Computed values

tin titanium oxide SnTiO₃ [Amm2], 2.5 GPa by PBEsol → calculated band gap 1.07 eV; vs experiment: SnTiO3 (R-3) at ambient pressure: band gap 1.82 eV (powder, diffuse reflectance)
sodium lithium sulfide NaLiS₂ [P6₃/mmc] by PBE (remark: doubtful: it includes the strain energy of another functional's geometry) → energy of formation -0.89 eV/atom
beryllium calcium oxide Be₃CaO₄ [I4̄2m] by PBEsol+U → calculated smallest direct gap 4.967 eV
Al2PSb [R3m], +1.2% shear strain between [1-100] and [11-20] by SevenNet-l3i5+D3(BJ) (machine-learned potential) (remark: without LO-TO splitting) → top optical phonon 395 cm-1
Ta₂NbPAs₂ [Pm] by vdW-DF-cx → density of states within about 0.2 eV of the Fermi level 0.419 states/eV per atom
cesium lithium oxide CsLiO [Cmcm] by PBEsol → density 3.411 g/cm³, mean distance to the nearest neighbour 2.140 Å, mean distance from the Li site to its 2 nearest neighbours 1.769 Å
Ti₄CN₃ [Pm3̄m], 2.5 GPa by r2SCAN → density of states within about 0.2 eV of the Fermi level 0.363 states/eV per atom
HfZrTiO6 [P3m1] by vdW-DF-cx → hole mass (harmonic mean over directions) 0.709 m_e
Na6LiAgS4 [C2/m], -1% biaxial strain in the (010) plane by HSE06@PBE → calculated smallest direct gap 3.662 eV
Ag₂ZnGeS₄ [I4̄], (001) plane strained biaxially by +1.5% by LDA → volume 20.3 Å³/atom
tantalum vanadium sulfide TaVS₅ [Pmm2] by r2SCAN → net moment 0.03 μB/atom
indium gallium arsenide InGa₂As₃ [Imm2], (010) plane strained biaxially by +1% by r2SCAN → lowest optical phonon at the zone centre (negative if imaginary) 64.02 cm⁻¹
AgLiClBr [P3m1], (101̄0) plane strained biaxially by +1% by PET-OMAD-S (machine-learned potential) → volume 24.8 Å³/atom
BC₂N [Pmm2] by PET-OMat-S (machine-learned potential) → volume 5.9 Å³/atom
cesium lithium bismuth chloride Cs₂LiBiCl₆ [Fm3̄m], 4 GPa by PBEsol → calculated smallest direct gap 3.984 eV
Ti2VCu3 [P3m1], at 2 GPa by r2SCAN → density of states within about 0.2 eV of the Fermi level 0.923 states/eV per atom
h-MgO [P63/mmc] by LDA (remark: doubtful: it includes the strain energy of another functional's geometry) → energy relative to the rocksalt structure 77.66 meV/atom
Hf-Zr compound HfZr [R3̄m] by WC → density of states within about 0.2 eV of the Fermi level 1.540 states/eV per atom, mean Fermi velocity 4.426 10⁵ m/s
NiAl [P-6m2], on the lattice of AgAl by PBEsol → density of states within about 0.2 eV of the Fermi level 0.643 states/eV per atom, mean Fermi velocity 4.353 10⁵ m/s, largest spin moment on one atom 0.000 μB
HgB₂CSn [Pmn2₁], same cell size and shape as HgB₂CGe by rev-vdW-DF2 → density of states within about 0.2 eV of the Fermi level 0.306 states/eV per atom
cadmium zinc oxide CdZn₃O₄ [P3m1] by PBEsol → lattice constant a 3.291 Å, lattice constant c 10.87 Å, density 6.065 g/cm³, mean distance to the nearest neighbour 1.984 Å
M'-YTaO₄, (001) plane strained biaxially by -3.6% by PET-OMat-S (machine-learned potential) → volume 12.0 Å³/atom; vs experiment: unstrained YTaO4 (P2/c): volume 12.22 Å³/atom (diffraction)
TaTi₃Ge₄Si₄ [C2] by SCAN (remark: doubtful: it includes the strain energy of another functional's geometry) → energy of formation -0.46 eV/atom
CaPbSn2O6 [P4mm] by SevenNet-l3i5 (machine-learned potential) → lowest optical phonon at the zone centre (negative if imaginary) -42.10 cm⁻¹